First-principles data

Within r²SCAN+D4, GeCl$_{4}$ (space group #14) is found to have a ρ of 2.43 g/cc and a ΔE vs. competing phases of -339 meV per atom.
Within r²SCAN, HfFe$_{3}$B$_{2}$ (space group #191) is found to have an average volume per atom of 11 Å3/atom.
BaY$_{2}$F$_{8}$ (space group #12) was studied in r²SCAN, where its ε$_{∞}$ (r2SCAN) equals 2.44.
Within r²SCAN+U, double perovskite Ba$_{2}$MnMoO$_{6}$ is found to have a highest magnetic moment on any atom of 4.22 μ_B, a J$_{s}$ of 0.00 T and an energy advantage of parallel spin alignment over the best alternative arrangement of -12 meV per magnetic atom. In the lab, it shows an ordered moment of 3.87 μB (for Mn, 1.5 K, neutron powder diffraction).
NbOsSi (space group Ima2) was studied in PBE, where its ρ equals 11.49 g/cc, its ΔE vs. competing phases equals 18 meV per atom, its cohesion energy equals 7.21 eV atom⁻¹ and its Fermi-level density of states equals 0.55 per eV per atom.
Within r²SCAN, TiFeSi (space group #189) is found to have a heat of formation of -0.6 eV atom⁻¹.
Within r²SCAN, TlSiI3 (space group R3c) is found to have an average volume per atom of 42 Å3/atom.
Within PBEsol, BaCaMn2O6 (space group C2221) is found to have a ρ of 5.50 g/cc.
Within r²SCAN+U+rVV10, Bi$_{2}$MnGaO$_{6}$ (space group #8) (remark: the magnetic order is undecided) is found to have a highest magnetic moment on any atom of 3.31 μ_B and an energy advantage of parallel spin alignment over the best alternative arrangement of 0.0 meV per magnetic atom.
NbWO$_{5}$Cl (space group #4) was studied in r²SCAN+rVV10, where its compression modulus equals 54 GPa.
Re$_{3}$Ir (space group #194) was studied in PBE, where its calculated bandgap equals 0.0 eV.
RbCdP (space group #194) was studied in HSEsol, where its calculated bandgap equals 0.9 eV.